Calculated properties

- YCo3 (space group R-3m): WC N(E) within ~0.4 eV of EF 1.324 states/eV per atom, spin polarisation in the vicinity of the Fermi level -55.75 %, maximum local spin moment 1.487 Bohr magnetons [experiment: ordered moment = 0.65 μB (for Co, 50 K, neutron powder diffraction)]
- COTe (space group R3m), at 2 GPa: HSE06+D3 average electron effective mass 0.82 m_0
- Ru4Ag2CuNi5 (space group Cm), Cm order with 22% unlike pairs: PET-OMat-S (machine-learned potential) total energy with respect to the Cm configuration with 44% unlike-atom pairs -6.311 meV/atom
- SrBi2O6 (space group P-31m): HSE06 hybrid DFT calculated band gap Eg 2.87 eV [experiment: optical gap = 1.93 eV (diffuse reflectance)]
- Sc3Mn2Pd (space group P4/mmm): r2SCAN meta-GGA N(E) within ~0.2 eV of EF 0.937 states/eV per atom, spin polarisation in the vicinity of the Fermi level -44.84 %, maximum local spin moment 3.062 Bohr magnetons
- CsHg2InTe4 (space group I222): r2SCAN meta-GGA heat of formation -0.55 eV per atom
- TiAgGe2 (space group P4/nmm): r2SCAN meta-GGA incompressibility 115 GPa
- CoNi3Ge2 (space group P3m1): PET-OMat-S (machine-learned potential) softest optical mode frequency at q = 0 (negative if unstable) 56.92 cm-1
- Ti3Co2Au3 (space group P-62m), at 8 GPa: GGA-PBEsol volume 14.0 Å³ per atom
- GaNbO4 (space group C2/m), +0.75% uniaxial strain along [100]: GGA-PBEsol total energy per atom referenced to zero strain 0.310 meV/atom, applied uniaxial stress (σ > 0 for tension) 1.237 GPa
- 1T-Nb2CS2: DFT-LDA volume 15.2 Å³ per atom [experiment: volume = 15.82 Å³/atom (diffraction)]
- BeHg4Se5 (space group I-4), -1.6% biaxial strain in the (100) plane: SOGGA volume 25.3 Å³ per atom